crystal; space group; system; method; remark; result; observed
La₂GaSn; #38; -; SevenNet-l3i5 (machine-learned potential); without LO-TO splitting; highest phonon wavenumber at q = 0 (without LO–TO splitting) 136 1/cm; -
Sc₄Ga₃N₇; #160; on the lattice of Sc4In3N7; HSE06; -; calculated E_gap 1.75 eV; -
Cu₂Al; #139; on the lattice of Au2Al; vdW-DF3-opt2; -; calculated E_gap 0.00 eV; -
chalcopyrite MgSiAs₂; -; -; GLLB-SC; -; calculated E_gap 2.23 eV; optical gap = 1.83 eV (at an unstated temperature)
CaZn₂P₂; #164; +3% uniaxial strain along [11-20]; PBEsol; -; "lowest optical phonon frequency at Γ (imaginary shown as negative) 86.10 1/cm; lattice thermal conductivity at room temperature, averaged over x, y and z 6.139 W m⁻¹ K⁻¹; basal-plane (⊥ c) lattice thermal conductivity at room temperature 6.813 W m⁻¹ K⁻¹; c-axis phonon thermal conductivity κph at room temperature 4.791 W m⁻¹ K⁻¹; κl,avg (300 K, no isotope scattering) 6.328 W m⁻¹ K⁻¹"; unstrained CaZn2P2 (P-3m1): thermal conductivity = 3.3 W/(m K) (295 K, experimental lattice thermal conductivity)
MgHg3O4; P-43m; -; GAM; -; N(E) within ~0.2 eV of EF 0.244 states/eV per atom; -
ZrO₂; #12; -; r2SCAN; -; cell volume per atom 14.9 Å^3/atom; ZrO2 (P21/c): volume = 11.88 Å³/atom (diffraction)
V3Cr2W7; Immm; +1.2% biaxial strain in the (100) plane; PET-OMAD-S (machine-learned potential); without LO-TO splitting; highest phonon wavenumber at q = 0 (without LO–TO splitting) 294 1/cm; -
RbNbO₃; #160; -; PBEsol; -; calculated E_gap 2.44 eV; -
BaIrAsO₆; #149; -; HISS; -; magnetic moment 0.22 μ_B/atom; -
ZnGeAs₂; #33; -; HSE06; -; calculated direct band gap 1.122 eV; ZnGeAs2 (chalcopyrite, I-42d): band gap = 1.15 eV (300 K)
Mn₃Si; #223; -; AM05; -; "N(E) within ~0.4 eV of EF 1.413 states/eV per atom; near-EF spin polarization 25.56 %; maximum local spin moment 0.541 μ_B"; Mn3Si (Fm-3m): ordered moment = 1.72 μB (single crystal, for Mn, single-crystal neutron diffraction)